Computed values

crystal & space group & lab value & method & remark & result \\
\hline
Cu1 Ge2 Ni1 O6 & P$\bar{1}$, triclinic & - & r²SCAN & - & largest atomic moment 1.59 μB; magnetisation 0.00 T; lead of parallel spins over the best other order -60 meV per magnetic atom \\
As1 Mn1 Ni1 & Pnma, orthorhombic & - & r²SCAN & - & largest atomic moment 3.92 μB; magnetisation 1.12 T; size of the spin polarisation at Fermi level 78 %; lead of parallel spins over the best other order 18 meV per magnetic atom \\
Cd4 Mn1 Te5 & I$\bar{4}$m2, tetragonal & - & r2SCAN+rVV10 & - & largest atomic moment 4.35 μB; magnetisation 0.00 T; lead of parallel spins over the best other order -52 meV per magnetic atom \\
Ca1 Cl2 Co4 O12 Te4 & C2/c, monoclinic & - & HSE06+D3 & the magnetic order is undecided & largest atomic moment 2.60 μB; magnetisation 0.00 T; lead of parallel spins over the best other order -3 meV per magnetic atom \\
B2 Fe1 Li3 O6 & P2$_1$/c, monoclinic & - & r2SCAN+U & - & largest atomic moment 3.89 μB; magnetisation 0.00 T; lead of parallel spins over the best other order -5 meV per magnetic atom \\
Fe8Co2Ge & C2/m & - & r²SCAN & - & largest atomic moment 2.86 μB; magnetisation 2.24 T; size of the spin polarisation at Fermi level 35 %; lead of parallel spins over the best other order 62 meV per magnetic atom \\
thortveitite-type Mn$_2$As$_2$O$_7$ & - & - & r2SCAN+U & - & largest atomic moment 4.24 μB; magnetisation 0.00 T; lead of parallel spins over the best other order -5 meV per magnetic atom \\
Li3MnSbO6 & C2 & - & r2SCAN+U & - & largest atomic moment 2.62 μB; magnetisation 0.00 T; lead of parallel spins over the best other order -1 meV per magnetic atom \\
Mn3 O7 Zn1 & R$\bar{3}$, rhombohedral & - & r²SCAN & the magnetic order is undecided & largest atomic moment 2.50 μB; magnetisation 0.90 T; lead of parallel spins over the best other order 0.0 meV per magnetic atom \\
Cr1 O4 Pr1 & I4$_1$/amd, tetragonal & - & r²SCAN & 4f moments left out & largest atomic moment 0.73 μB; magnetisation 0.00 T; lead of parallel spins over the best other order -13 meV per magnetic atom \\
ilmenite-type NiMnO$_3$ & - & ordered moment = 2.2 μB (for Mn, neutron diffraction), saturation magnetisation = 0.126 T (ilmenite, 298 K) & r2SCAN+U & - & largest atomic moment 2.57 μB; magnetisation 0.25 T; lead of parallel spins over the best other order -62 meV per magnetic atom \\
Y5Mo2O12 & C2/m & - & r²SCAN & the magnetic order is undecided & largest atomic moment 0.20 μB; magnetisation 0.05 T; lead of parallel spins over the best other order 0.0 meV per magnetic atom \\
As1 Cr1 Mg1 & Amm2, orthorhombic & - & r²SCAN & - & largest atomic moment 3.51 μB; magnetisation 0.00 T; size of the spin polarisation at Fermi level 0.00 %; lead of parallel spins over the best other order -309 meV per magnetic atom \\
Ca2 Cr1 Nb1 O6 & P2$_1$/c, monoclinic & - & r²SCAN & - & largest atomic moment 2.35 μB; magnetisation 0.00 T; lead of parallel spins over the best other order -18 meV per magnetic atom \\
Fe5 Ni4 & I4/mmm, tetragonal & - & r²SCAN & - & largest atomic moment 3.00 μB; magnetisation 1.95 T; size of the spin polarisation at Fermi level 32 %; lead of parallel spins over the best other order 103 meV per magnetic atom \\
α-CoV$_2$O$_6$ & C2/m, monoclinic & ordered moment = 4.77 μB (for Co, including a large orbital part, at 4 K, by neutron diffraction, on a powder), saturation moment per atom = 0.5 μB (powder, in a saturating field, 2 K, SQUID-VSM) & r2SCAN+U & - & largest atomic moment 2.57 μB; magnetisation 0.00 T; lead of parallel spins over the best other order -1 meV per magnetic atom \\